First-principles data

LaTiN₂ (space group P4/mmm) / DFT-r2SCAN / ΔH_f -1.50 eV/atom
In3BN4 (space group P-43m) / rev-vdW-DF2 / calculated bandgap energy 0.00 eV
SnHf2SiO8 (space group C2/m), on the lattice of SnGe2SiO8 / mBJ / calculated minimum vertical band gap 4.695 eV
Ta5W (space group P-3m1) / DFT-PBEsol / V/N 17.3 Å³ per atom
ReAlSn (space group P4/nmm) / r²SCAN-L / calculated bandgap energy 0.19 eV
HfSnS₄ (space group I4̄) / PET-MAD-S 1.6+D3(BJ) (machine-learned potential) (remark: without LO-TO splitting) / highest-frequency Γ mode without LO–TO splitting 381 cm^-1
TaNiGa (space group F4̄3m), -2% biaxial strain in the (001) plane / DFT-r2SCAN / calculated bandgap energy 0.34 eV
TaMoW₂ (space group Fm3̄m) / DFT-HSE06 / ΔH_f -0.07 eV/atom
Ca₃Hg₂Ga (space group P4/mmm) / MACE-MPA-0 (machine-learned potential) / lowest q = 0 optical phonon frequency ν_opt (minus sign if imaginary) 40.72 cm^-1
Ca₃Cu₂Zn₂P₄ (space group P3̄m1) / DFT-HSE06 / V/N 18.9 Å³ per atom [observed: volume = 18.71 Å³/atom (diffraction)]
WGeSi (space group I4mm) / DFT (LDA) / ΔH_f -0.21 eV/atom
InSeO3F (space group P21/m) / DFT-r2SCAN / ΔH_f -1.56 eV/atom